Simulation summary

In experiments on CdO (rocksalt, Fm-3m), the highest zone-centre phonon is 262 cm⁻¹ (infrared measurements). PET-OMAD-S (machine-learned potential) predicts that CdO (space group #87) (remark: without LO-TO splitting) has a highest-frequency Γ mode without LO–TO splitting of 525 cm-1.

PET-OMAD-S+D3(BJ) (machine-learned potential) gives AuCuSc2Te4 (space group I-42m) (remark: without LO-TO splitting) a highest-frequency Γ mode without LO–TO splitting of 253 cm-1.

rVV10 predicts that SbP3O4F4 (space group #1) (keeping the SbAs3O4F4 lattice) (remark: without LO-TO splitting) has a highest-frequency Γ mode without LO–TO splitting of 865 cm-1.

r²SCAN predicts that Cu2InGaSe4 (space group #121) (remark: without LO-TO splitting) has a highest-frequency Γ mode without LO–TO splitting of 251 cm-1.